Simulation summary

As measured, CsTe2O6 (R-3m) has a volume of 15.51 Å³/atom (110 K, diffraction). According to r²SCAN+D4, CsTe₂O₆ (R3̄m, no. 166) has a mean atomic volume of 15.7 Å3/atom.